PBEsol gives ordered Al0.4In0.4Ga0.2N (space group R-3m, No. 166) a V/N of 10.2 Å³ per atom.
DD-RSH-CAM predicts that Ca2CdO3 (space group P-3m1, No. 164) (with the lattice vectors of Ca2MgO3) has a calculated smallest valence-to-conduction band gap at the same k-point of 6.209 eV.
WC predicts that ordered CsNa1.5Li0.5P (space group Pm, No. 6) has a formation energy of -0.41 eV atom⁻¹.
HSE06 predicts that β-MoGe2 (space group I4/mmm) (-3.6% uniaxial strain along [100]) has a calculated bandgap of 0.00 eV. In the lab, unstrained MoGe2 (phase not stated) shows a band gap of 0 eV (metallic, no gap).
EAM (force field) predicts that Co3Ni8Pd (space group C2/m, No. 12) has a G_VRH of 71.99 GPa, a Hill Young's modulus E_H of 190.2 GPa, a highest zone-center phonon frequency of the computed cell of 310.8 cm⁻¹, an alloy formation enthalpy from the I4/mmm parent compounds CoNi2 and PdNi2 of 9.577 meV/atom, a ν (Hill average) of 0.321 and a polycrystalline longitudinal sound velocity of 5.453 km s⁻¹.
HSE06 gives half-Heusler RuSbTa a calculated bandgap of 1.31 eV.
PBEsol predicts that Mo6PtRh (space group Pm-3, No. 200) has a D_calc of 12.02 g/cm³, an average nearest-neighbor distance ⟨d_NN⟩ of 2.531 Å, a lattice parameter a of 4.942 Å and a mean bond length between the Rh site and its 12 nearest neighbours of 2.759 Å.
r2SCAN gives Ca2BeN2 (space group I4/mmm) a static dielectric constant of 14.0.
BLYP predicts that Nb2Ta (space group Cmmm, No. 65) (remark: doubtful: it includes the strain energy of another functional's geometry) has a formation energy of 0.02 eV atom⁻¹.
r2SCAN gives BaBiMg2Sb (space group Cm, No. 8) a static dielectric constant of 15.4.
TM predicts that Rh3Ru (space group Pmmm, No. 47) has a density of electronic states g(E) within roughly 0.2 eV on either side of the Fermi level of 1.131 states/eV per atom and an average v_F of 4.541 10⁵ m/s.
r2SCAN+D3(BJ) gives hexagonal gallium telluride (space group P63/mmc, No. 194) ([1-100] axis strained uniaxially by -2.4%) a lowest optical-branch frequency at the BZ center (negative for an imaginary mode) of 15.68 cm⁻¹.
SevenNet-0 (machine-learned potential) predicts that CsK3H4O4 (space group P1) has a polycrystalline transverse sound velocity of 1.886 km s⁻¹ and a θ_D^el of 250.1 K.
PET-OMat-S (machine-learned potential) gives ordered Ba0.5Sr0.5TiN2 (space group I-4, No. 82) a V/N of 16.8 Å³ per atom.
PET-OMat-S (machine-learned potential) predicts that GeNiSn (space group F-43m, No. 216) has a G_VRH of 15.62 GPa, a Hill Young's modulus E_H of 44.35 GPa, an elastic constant C11 of 136.8 GPa, an elastic constant C12 of 69.03 GPa, an elastic constant C44 of 8.76 GPa and a ν (Hill average) of 0.419.
PBEsol gives In3Ga2AlSb6 (space group P3m1) a G_VRH of 23.76 GPa, a Hill Young's modulus E_H of 60.88 GPa, an elastic constant C11 of 80.91 GPa, an elastic constant C12 of 32.08 GPa, an elastic constant C13 of 23.59 GPa and an elastic constant C33 of 97.75 GPa.
MACE-MPA-0 (machine-learned potential) gives Br2Cd3ClSb (space group Pm, No. 6) a polycrystalline transverse sound velocity of 1.011 km s⁻¹ and a θ_D^el of 99.51 K.
OFR2 gives ordered Sr0.5Ca1.5Ga (space group P4mm, No. 99) a formation energy of -0.31 eV atom⁻¹.
PET-OMat-S (machine-learned potential) gives Y2IrSi (space group Amm2) (+1% uniaxial strain along [001]) a lowest optical-branch frequency at the BZ center (negative for an imaginary mode) of 95.83 cm⁻¹.
LDA gives Rb2LuGaCl6 (space group R-3) (remark: doubtful) a reciprocal of the direction-averaged inverse hole effective mass of 0.796 m_0.
MACE-MPA-0 (machine-learned potential) gives Ca2SSe2Sn (space group Imm2, No. 44) (biaxially strained by +0.75% in the (001) plane) a V/N of 26.6 Å³ per atom.
r2SCAN predicts that aluminum phosphide (space group P42/mnm, No. 136) (biaxially strained by +3% in the (100) plane) has a static dielectric constant of 9.7. In experiments on unstrained AlP (F-43m), the static permittivity is 9.8 (300 K).
r2SCAN gives InPd3 (space group Pm-3m, No. 221) a formation energy of -0.47 eV atom⁻¹. Measurements on InPd3 (I4/mmm) find a formation enthalpy of -212.6 kJ/mol (powder, 320 K, liquid-tin solution calorimetry).
HSE06 gives BaH8PdPtSr (space group Cm, No. 8) (remark: doubtful: it includes the strain energy of another functional's geometry) an alloy formation enthalpy from the C2/m parent compounds Ba2PdPtH8 and Sr2PdPtH8 of 1.997 meV/atom.
rVV10 gives Hf3O8W (space group P-6m2, No. 187) (remark: without LO-TO splitting) an ω_max(Γ) of 695 cm⁻¹.
BLYP predicts that Cs2F4Sr (space group I4/mmm, No. 139) (biaxially strained by +1% in the (001) plane) has a calculated bandgap of 5.56 eV.
r2SCAN gives SnHfSiGeO7 (space group P1) a V/N of 13.1 Å³ per atom.
PBE0 gives MgO3Zn2 (space group P-3m1, No. 164) (remark: doubtful: it includes the strain energy of another functional's geometry) an energy per atom referenced to the Imm2 structure of 42.43 meV/atom.
PET-MAD-S 1.6 (machine-learned potential) predicts that InGaB2P4 (space group Amm2) has a θ_D^el of 525.1 K.
r2SCAN gives AlLa3O (space group Pm-3m, No. 221) ([110]–[001] shear strain: +3.38%) an electron-phonon interaction constant lambda of 0.317 and an electron mean free path at 300 K of 7.916 nm.
r2SCAN predicts that Lu2S3 (space group R-3) has a D_calc of 6.040 g/cm³, an average nearest-neighbor distance ⟨d_NN⟩ of 2.643 Å, a lattice parameter a of 6.697 Å, a unit-cell edge length c of 18.94 Å and a mean bond length between the Lu site and its 6 nearest neighbours of 2.686 Å. In experiments on Lu2S3 (rhombohedral, R-3c), the density is 6.26 g/cm³ (298 K).
vdW-DF2 gives ordered CoNiAs0.5P0.5 (space group Imma, No. 74) (remark: doubtful: the cell and its end members may not have kept one structure) an alloy formation enthalpy from the P4/nmm parent compounds CoNiP and CoNiAs of 11.89 meV/atom.